Nb2IrGe2 (space group P4/mbm, tetragonal) by BEEF-vdW → density of states within about 0.2 eV of the Fermi level 0.877 states/eV per atom
AgInSeTe (space group R3m, rhombohedral), under biaxial strain of +2.4% in the (0001) plane by DFT-PBEsol → density of states within about 0.2 eV of the Fermi level 0.277 states/eV per atom, energy relative to the unstrained cell 8.667 meV/atom, mean in-plane stress, positive in tension 1.998 GPa
BaZnGa2Cd (space group I-4m2, tetragonal) by DFT-PBEsol → calculated band gap 0.00 eV
FeZn12 (space group Im-3, cubic) by PET-OMat-S (machine-learned potential) → longitudinal speed of sound in a polycrystal 3.552 km/s, transverse speed of sound in a polycrystal 1.387 km/s, elastic Debye temperature 189.6 K
Ca3HfRh8 (space group P3m1, trigonal) by MACE-MPA-0 (machine-learned potential) → lowest optical phonon at the zone centre (negative if imaginary) 52.18 cm⁻¹
HfTaSnS6 (space group P3m1), on the lattice of HfTaSnSe6 by SCAN → density of states within about 0.2 eV of the Fermi level 0.289 states/eV per atom
HfZr2Pt4Bi4 (space group I-42m, tetragonal), sheared by +2.25% between the [100] and [001] axes by DFT-HSE06 → mean distance to the nearest neighbour 2.728 Å, shortest distance from Zr to its first shell of neighbours 2.741 Å, longest distance from Zr to its first shell of neighbours 2.769 Å
Pd7Cd (space group Fm-3m), +1.2% biaxial strain in the (110) plane by HISS → density of states within about 0.2 eV of the Fermi level 0.953 states/eV per atom, energy relative to the unstrained cell 2.174 meV/atom, mean in-plane stress, positive in tension 1.696 GPa
VHfTaTe6 (space group R3) by rev-vdW-DF2 → density 7.933 g/cm³, mean distance to the nearest neighbour 2.772 Å, lattice constant a 6.514 Å, lattice constant c 20.09 Å, mean distance from the Te site to its 3 nearest neighbours 2.803 Å
rocksalt ZnS by BEEF-vdW → reflectance at 589 nm 32.13 %, refractive index at 589 nm 3.617, extinction coefficient at 589 nm 0.028, refractive index at 193 nm 1.596, extinction coefficient at 193 nm 2.229 [measured: ZnS (sphalerite, F-43m): refractive index 2.368 (visible)]
tetragonal spinel ZnV2O4, under biaxial strain of +3% in the (001) plane by DFT-PBEsol → lattice constant a 6.024 Å, lattice constant c 8.081 Å, density 5.239 g/cm³, mean distance to the nearest neighbour 1.973 Å, shortest distance from V to its first shell of neighbours 2.007 Å, longest distance from V to its first shell of neighbours 2.020 Å [measured: unstrained ZnV2O4 (I41/amd): a = 5.953, c = 8.374 Å (1.8 K, neutron powder diffraction); unstrained ZnV2O4 (spinel, Fd-3m): density 5.16 g/cm³ (X-ray density)]
BiGaN2 (space group P3m1, trigonal), under 3 GPa pressure by PET-OMat-S (machine-learned potential) → volume 15.8 Å³/atom
LiAg3C4N4S4 (space group P1) by PET-OMAD-S (machine-learned potential) (remark: without LO-TO splitting) → highest zone-center phonon 2153 cm-1
ScPt2Ni (space group I4/mmm, tetragonal) by rev-vdW-DF2 → formation energy -0.80 eV/atom
LaPtGa2 (space group Cmmm, orthorhombic), under biaxial strain of -4.5% in the (010) plane by DFT-HSE06 → calculated band gap 0.00 eV
FeIr4Mg3 (space group P4/mmm, tetragonal) by MACE-MPA-0 (machine-learned potential) → formation energy -0.23 eV/atom
SrLuFe2O5 (space group P4/mmm, tetragonal) by DFT-PBEsol → volume 11.2 Å³/atom
Cu4AlGa2BS8 (space group C2, monoclinic), under biaxial strain of -0.5% in the (001) plane by DFT-HSE06 → lattice constant a 7.407 Å, lattice constant b 10.08 Å, lattice constant c 7.491 Å, density 4.085 g/cm³, mean distance to the nearest neighbour 2.165 Å, shortest distance from B to its first shell of neighbours 1.959 Å
LaYNi4Ga2 (space group P-6m2, hexagonal) by DFT-r2SCAN → density of states within about 0.2 eV of the Fermi level 0.607 states/eV per atom
C6H14P4O4Te2 (space group P-1, triclinic) by rVV10 → lowest optical phonon at the zone centre (negative if imaginary) 27.13 cm⁻¹
PuF3 (space group P63/m, hexagonal) by SevenNet-0 (machine-learned potential) → lowest optical phonon at the zone centre (negative if imaginary) 62.65 cm⁻¹
Mo2Ta2S5Te3 (space group P3m1) by HISS (remark: doubtful) → magnetic moment 0.12 μB/atom
ZrAgIn (space group P-62m) by DFT-PBEsol → density of states within about 0.2 eV of the Fermi level 0.608 states/eV per atom, shear modulus (Hill average) 47.28 GPa, Young's modulus (Hill average) 124.4 GPa, elastic constant C11 177.5 GPa, elastic constant C12 75.32 GPa, elastic constant C13 94.92 GPa
YCo2NiGa4 (space group R-3m, rhombohedral) by DFT-r2SCAN → density of states within about 0.2 eV of the Fermi level 0.521 states/eV per atom